Simulation summary

Crystal & Symmetry & Case & expt. & Theory & Remark & Result \\
\hline
Cd$_5$Pt & P$\bar{6}$2m, hexagonal & - & - & DFT-PBEsol & - & ρ × λ parallel to the c axis 10.39 10⁻¹⁶ Ω m² \\
CN$_6$O & Pnma, orthorhombic & - & a = 5.431, b = 5.797, c = 13.8 Å (150 K, diffraction, on the paper's own axes) & r²SCAN+D3(BJ) & - & unit-cell parameter a 5.400 angstrom; b lattice parameter 5.596 angstrom; unit-cell parameter c 13.92 angstrom; D$_{calc}$ 1.769 g/cm^3; average nearest-neighbor distance 1.173 angstrom; shortest bond length from N to its first coordination sphere 1.121 angstrom \\
TiW$_3$ & Pm$\bar{3}$n, cubic & - & - & PBEsol+DMFT & - & maximum dynamically screened moment of a d shell in the paramagnetic state 0.206 Bohr magnetons; max. instantaneous d moment 1.580 Bohr magnetons; quasiparticle mass renormalization 1.092 \\
InLiO$_2$ & R$\bar{3}$m, rhombohedral & - & - & DFT-PBEsol & - & static relative permittivity 27.5 \\
AuV & P4/mmm, tetragonal & at the lattice parameters of VPt & - & DFT-r2SCAN & - & DOS near E$_F$ (about ±0.2 eV) 1.151 states/eV per atom; ⟨v$_F$⟩ 3.581 10⁵ m/s; direction-averaged ω$_p$ 5.950 eV; ħω_p,ab 6.281 eV; ħω_p,c 5.225 eV; ρ$_{0λ}$ averaged over transport directions 6.111 10⁻¹⁶ Ω m² \\
ZnIn2SnO6 & R3 & - & - & DFT-r2SCAN & - & electron effective mass m* 0.20 m_e \\
GaAgGeSe$_4$ & I$\bar{4}$, tetragonal & - & - & DFT-r2SCAN & - & m$_h$* (harmonic average over directions) 1.186 m_e \\
Mn3Pb & P63/mmc & - & - & DFT-PBEsol & - & polycrystalline transverse sound velocity 2.316 km/s; Debye temperature from elastic constants 319.6 K \\
AlAgNi & Cmcm, orthorhombic & - & - & DFT-HSE06 & doubtful: it relaxed to a cell whose proportions differ from the given one's by over 8% & calculated energy gap 0.00 eV \\
Ba4N2HCl & R-3m & - & - & DFT-HSE06 & without LO-TO splitting & highest phonon wavenumber at q = 0 (without LO–TO splitting) 734 1/cm \\
half-Heusler SnPdZr & - & - & - & DFT-HSE06 & without LO-TO splitting & highest phonon wavenumber at q = 0 (without LO–TO splitting) 198 1/cm \\
ordered Mo$_{1.5}$W$_{1.5}$Pt & R32, rhombohedral & - & - & EAM (force field) & - & min. optical phonon freq. at Γ (imag. as negative) 94.52 1/cm \\